DFT results

Task: estimate the SevenNet-l3i5 (machine-learned potential) result for NaH2P3O9 (P-1).
Answer: volume per atom 11.2 Å³ per atom

Task: estimate the PBE+D3(BJ) result for ZnSe (P63/mmc).
Answer: volume per atom 18.6 Å³ per atom
Experimentally, ZnSe (F-43m) has a volume of 22.76 Å³/atom (diffraction).

Task: estimate the r²SCAN result for Ti2WSi2Ge4 (C2).
Answer: theoretical energy band gap 0.00 eV

Task: estimate the r²SCAN result for Cr1 F6 Na1 Ni1 (P4₂nm).
Answer: maximum atom-resolved spin moment 2.900 μB

Q: What does PET-OMAD-S (machine-learned potential) give for Al3 In2 N5 (R3̄m)?
A: The volume per atom is 10.0 Å³ per atom.

Q: What does PET-OMat-S+D3(BJ) (machine-learned potential) give for S1 Se1 Sn1 (P6₃mc) ((0001) in-plane biaxial strain of +1.5%)?
A: The strain-induced change in total energy is 4.434 meV/atom and the direction-averaged in-plane stress σ_ip (positive for tension) is 1.932 GPa.

Q: What does GGA-PBEsol give for Co1 Mn1 Sc12 Te4 (P6̄2m) (under 6 GPa pressure)?
A: The volume per atom is 19.6 Å³ per atom.

Q: What does PET-MAD-S 1.6 (machine-learned potential) give for As5 Ga1 In6 Sb2 (R3m)?
A: The volume per atom is 29.4 Å³ per atom.

Q: What does LDA give for Al1 Ga2 In1 Sb4 (P222) (remark: doubtful: it includes the strain energy of another functional's geometry)?
A: The formation energy per atom is 0.01 eV atom⁻¹.

Q: What does HSE06@PBE give for Mg1 O2 Sn1 (Pm) (under 2.5 GPa pressure)?
A: The theoretical energy band gap is 1.93 eV.

Q: What does GGA-PBEsol give for a two-dimensional crystal of Ge1 Sc2 Te4 (+1.6% uniaxial strain along the shortest lattice vector)?
A: The theoretical energy band gap is 0.76 eV.

Task: estimate the LDA+U result for rhombohedral BiFeO₃ (R3c) (under 20 GPa pressure).
Answer: hole effective mass (harmonic mean over directions) 1.009 m0 and maximum atom-resolved spin moment 4.204 μB
Experiment gives BiFeO3 (R3c) an ordered moment of 3.9 μB (for Fe, give or take 0.2, including the spin that spreads onto neighbouring oxygen, at 5 K, by inelastic neutron scattering, on a single crystal).

Q: What does SevenNet-l3i5 (machine-learned potential) give for Li2 Nb1 O6 Ta1 (R3̄) ((0001) in-plane biaxial strain of +4.5%)?
A: The strain-induced change in total energy is 28.75 meV/atom and the direction-averaged in-plane stress σ_ip (positive for tension) is 8.622 GPa.

Q: What does HSE give for Co1 La2 O6 Sn1 (Fm3̄m)?
A: The total magnetic moment per atom is 0.30 μB/atom.

Task: estimate the vdW-DF-cx result for GeSiC2 (P-6m2) (-1% uniaxial strain along [0001]).
Answer: hole effective mass (harmonic mean over directions) 0.473 m0

Q: What does GGA-PBE give for Ni1 Pt1 Ru2 (P4mm)?
A: The lattice constant a is 2.697 Å, the cell length c is 7.464 Å, the theoretical density is 13.95 g cm⁻³, the average nearest-neighbor distance is 2.629 Å, the shortest Ni–X distance (X in the first shell) is 2.611 Å and the longest Ni–neighbour distance in the first coordination sphere is 2.697 Å.

Task: estimate the PET-OMat-S (machine-learned potential) result for Ge3 Ni6 Si3 Zr1 (P6̄m2).
Answer: lowest zone-center optical phonon frequency (negative if imaginary) -88.23 cm^-1

Q: What does r²SCAN give for Hf1 O8 Ti1 Zr2 (Cm) (uniaxially strained by -2.4% along [100])?
A: The strain-induced change in total energy is 2.836 meV/atom and the uniaxial stress (+ tensile, − compressive) is -2.666 GPa.

Q: What does r²SCAN give for PbFeCr4O8 (I-4m2)?
A: The maximum atom-resolved spin moment is 3.620 μB.

Task: estimate the PBEsol+D3 result for Al8 S3 Se5 (P3m1).
Answer: theoretical direct gap E_g,dir 2.136 eV

Task: estimate the GGA-PBE result for Fe5Pt2Ni3 (P2/m) (at 8 GPa).
Answer: DOS within ~0.2 eV of E_F 0.625 states/eV per atom, spin polarization near the Fermi level -30.41 % and maximum atom-resolved spin moment 2.648 μB

Q: What does LDA give for HgZnSeTe (P3m1)?
A: The volume per atom is 27.2 Å³ per atom.

Task: estimate the GGA-PBE result for Al16 Co1 Ho6 Mn6 (Fm3̄m).
Answer: lattice constant a 12.59 Å

Q: What does MS2 give for Cd1 Ge1 N1 Sb1 (P3m1) (lattice parameters set to CdTiNSb values)?
A: The theoretical energy band gap is 0.00 eV.

Task: estimate the GFN1-xTB (tight binding) result for C5 Ge1 Si4 (R3m) (under 2.5 GPa pressure).
Answer: DOS within ~0.2 eV of E_F 0.151 states/eV per atom

Q: What does GGA-PBE give for La2NiMnS6 (Fm-3m)?
A: The DOS within ~0.2 eV of E_F is 0.340 states/eV per atom, the spin polarization near the Fermi level is -15.16 % and the maximum atom-resolved spin moment is 3.206 μB.

Task: estimate the MEAM (force field) result for 2H-SiC (under 10 GPa pressure).
Answer: volume per atom 9.9 Å³ per atom
When SiC (P63mc) at ambient pressure is measured, the volume is 10.34 Å³/atom (diffraction).

Q: What does LDA give for Co2 Ru1 Si6 (P3̄m1)?
A: The DOS within ~0.2 eV of E_F is 0.344 states/eV per atom.

Task: estimate the LDA result for N2 Nb1 Zr1 (I4₁/amd) ((001) in-plane biaxial strain of +2%).
Answer: lattice constant a 4.534 Å, cell length c 8.807 Å, theoretical density 7.783 g cm⁻³, average nearest-neighbor distance 2.194 Å, shortest Nb–X distance (X in the first shell) 2.185 Å and longest Nb–neighbour distance in the first coordination sphere 2.267 Å

Task: estimate the GGA-PBE result for Mn1 S1 (P6₃/mmc) (under 10 GPa pressure).
Answer: relative volume change -20.03 %

Q: What does r²SCAN give for corundum-type Co₄Nb₂O₉?
A: The maximum atom-resolved spin moment is 2.650 μB.
Experimentally, it has an ordered moment of 2.32 μB (trigonal, for Co, neutron diffraction).

Task: estimate the r²SCAN result for Hf1 N1 (Fm3̄m) (lattice parameters set to NbN values).
Answer: DOS within ~0.2 eV of E_F 0.274 states/eV per atom and Fermi velocity averaged over the Fermi surface 11.84 10⁵ m/s